| Crystal | Symmetry | System | lab value | Method | Remark | Result |
|---|---|---|---|---|---|---|
| CuPt-ordered InGaAs2 | R3m | - | - | PBEsol | - | average volume per atom 25.4 Å³/atom |
| low quartz (silicon(IV) oxide) | - | pressure: 4.5 GPa | SiO2 (P3221) at ambient pressure: volume 12.56 Å³/atom (diffraction) | non-SCC DFTB (tight binding) | - | average volume per atom 10.9 Å³/atom |
| MoW3Ge3Si5 | P4mm | (001) biaxial strain, ε = -1.2% | - | PBE | - | density of states within about 0.4 eV of the Fermi energy 0.176 states/eV per atom |
| Sn2HgSe3 | P-3m1 | - | - | PET-OMat-S (machine-learned potential) | without LO-TO splitting | highest phonon wavenumber at q = 0 (without LO–TO splitting) 162 cm^-1 |
| WNb | Cmmm | - | - | AM05+SOC | - | N(EF) 0.588 states/eV per atom; average Fermi velocity 7.758 10⁵ m/s |
| boron nitride (BN) | P-6m2 | -1.5% strain applied along the [11-20] axis | - | GFN1-xTB (tight binding) | - | energy difference ΔE with respect to the unstrained lattice 5.128 meV atom⁻¹; uniaxial stress (+ tensile, − compressive) -11.92 GPa |
| Se | P21/c | -1% biaxial strain in the (001) plane | - | MACE-MPA-0+D3(BJ) (machine-learned potential) | - | energy difference ΔE with respect to the unstrained lattice 0.363 meV atom⁻¹; mean in-plane normal stress in the tension-positive convention -0.189 GPa |
| rutile germanium(IV) oxide | - | - | volume 9.21 Å³/atom (diffraction) | PBE | - | average volume per atom 9.8 Å³/atom |